ordered Mg0.6Zn0.4Se (C2/m)
functional: GGA-PBE
calculated smallest direct gap: 0.566 eV

BeBrCl (Pbam), -2% uniaxial strain along [001]
functional: HSE06@PBE
calculated smallest direct gap: 7.151 eV

CuPt-ordered Ga0.5Al0.5As
functional: HSE06@PBE
calculated smallest direct gap: 1.559 eV

H4MgO2Cl2 (C2/m)
functional: HSE03
calculated smallest direct gap: 6.702 eV

HfGeTi2O8 (Pmm2), +0.75% shear strain between [010] and [001]
functional: LDA
calculated smallest direct gap: 2.104 eV

RbCaInP2 (P-4m2), -1.2% biaxial strain in the (001) plane
functional: GGA-PBEsol
calculated smallest direct gap: 1.022 eV

ordered Ge0.25Si0.75 (P3m1)
functional: HSE
calculated smallest direct gap: 1.390 eV

ordered GaTa0.5Nb0.5N2 (P-6m2)
functional: TPSS
calculated smallest direct gap: 0.534 eV

ordered Cd0.25Zn0.75S (Pm), on the lattice of CdZn3Se4
functional: revPBE+D3
calculated smallest direct gap: 1.537 eV
experiment: Cd0.25Zn0.75S (alloy, P63mc): band gap = 3.2 eV (film, optical absorption)

Zn4SSe3 (R3m)
functional: HSEsol
calculated smallest direct gap: 2.420 eV

YTaO4 (P-4m2)
functional: GW (G0W0 from PBEsol)
calculated smallest direct gap: 4.347 eV
experiment: YTaO4 (C2/c): band gap = 5.0 eV (transmittance)

MgWO4 (I4_1/amd)
functional: LDA
calculated smallest direct gap: 4.403 eV
experiment: MgWO4 (P2/c): band gap = 4.95 eV (77 K, excitation threshold of thermally stimulated luminescence)

Ge3Si (P-3m1)
functional: GGA-PBE
calculated smallest direct gap: 0.203 eV

CdSnO3 (C2/m)
functional: HSE06@PBE
calculated smallest direct gap: 2.242 eV
experiment: CdSnO3 (Pnma): band gap = 3.0 eV (powder)

ordered Ge0.5Si0.5O2 (Cmmm), -1.2% uniaxial strain along [100]
functional: HSE03
calculated smallest direct gap: 4.471 eV

Sc2AsPO8 (I-4m2), -1.5% biaxial strain in the (001) plane
functional: r²SCAN
calculated smallest direct gap: 5.044 eV

cubic LaAlO3 (Pm-3m)
functional: HSE06@PBE
calculated smallest direct gap: 5.350 eV
experiment: LaAlO3 (R-3c): band gap = 5.6 eV (single crystal, optical measurement)

carobbiite (KF), +1.6% biaxial strain in the (001) plane
functional: PBE0@PBE
calculated smallest direct gap: 9.013 eV
experiment: unstrained KF (Fm-3m): band gap = 10.9 eV

CdHgZnS3 (P3m1), -1.2% biaxial strain in the (0001) plane
functional: GGA-PBEsol
calculated smallest direct gap: 0.429 eV

SnGeSe2 (P21/m)
functional: HSE06@PBE
calculated smallest direct gap: 1.246 eV

Y2ScAlO6 (P-6m2), +1% biaxial strain in the (0001) plane, other dimensions held
functional: GGA-PBE
calculated smallest direct gap: 3.126 eV

tetragonal SrHfO3 (I4/mcm)
functional: mBJ
calculated smallest direct gap: 5.643 eV
experiment: SrHfO3 (Pnma): band gap = 6.1 eV (film, spectroscopic ellipsometry)

Ge4OS3 (Pm), -1.6% uniaxial strain along [010]
functional: rev-vdW-DF2
calculated smallest direct gap: 1.464 eV

Li4SrSe2I2 (P4/mmm), +4.5% shear strain between [001] and [100]
functional: GW (G0W0 from PBE)
calculated smallest direct gap: 3.839 eV